At the PET-OMat-S (machine-learned potential) level, monoclinic In2Ga2PSbN2 (space group Pm, No. 6) shows a volume of 20 Å³ per atom.
At the HSE12 level, tetragonal PdNiCuAl (space group I-4m2, No. 119) shows a volume of 13 Å³ per atom.
According to PBEsol, monoclinic Ba2Zn3Al (space group Cm, No. 8) has a volume of 25 Å³ per atom.
According to HSE06, Ti2CSi MAX phase (+0.5% biaxial strain in the (0001) plane) has a volume of 13 Å³ per atom.
At the r2SCAN+rVV10 level, rhombohedral Li4BaSb2 (space group R-3m, No. 166) shows a volume of 25 Å³ per atom.
At the r2SCAN level, tetragonal CrMoPd8 (space group P4/m, No. 83) (remark: not the ground state) shows a volume of 15 Å³ per atom.
According to PBEsol, rhombohedral GaAl3N4 (space group R3m, No. 160) (+1% biaxial strain in the (0001) plane) has a volume of 11 Å³ per atom.
According to LDA, tetragonal Rb2CaCl2I2 (space group I4/mmm, No. 139) (+2% biaxial strain in the (001) plane) has a volume of 36 Å³ per atom.
At the r2SCAN+D3(BJ) level, RbAgH2Br4 (space group I222) shows a volume of 27 Å³ per atom.
According to PET-OMat-S (machine-learned potential), hexagonal plutonium trichloride (space group P63/m, No. 176) (+4.5% biaxial strain in the (0001) plane) has a volume of 27 Å³ per atom. Experimentally, unstrained PuCl3 (P63/m) has a volume of 24.99 Å³/atom (diffraction).
According to PET-OMAD-S (machine-learned potential), hexagonal BaAgSb (space group P63/mmc, No. 194) has a volume of 30 Å³ per atom. In the lab, it shows a volume of 30.99 Å³/atom (diffraction).
According to PBEsol, orthorhombic Ti3Mn (space group Immm, No. 71) (at 6 GPa) has a volume of 14 Å³ per atom.
At the SevenNet-l3i5 (machine-learned potential) level, monoclinic H2CdO2 (space group Cm, No. 8) (+1% biaxial strain in the (001) plane) shows a volume of 11 Å³ per atom. Measurements on unstrained H2CdO2 (Cm) find a volume of 9.85 Å³/atom (diffraction).
At the r2SCAN level, La2CuAuZn4SnGe (space group Amm2) shows a volume of 20 Å³ per atom.
At the EAM (force field) level, tetragonal Pt2Cu (space group I4/mmm, No. 139) shows a volume of 14 Å³ per atom.
At the SevenNet-l3i5 (machine-learned potential) level, Zr6InSi (space group Pm-3) shows a volume of 21 Å³ per atom.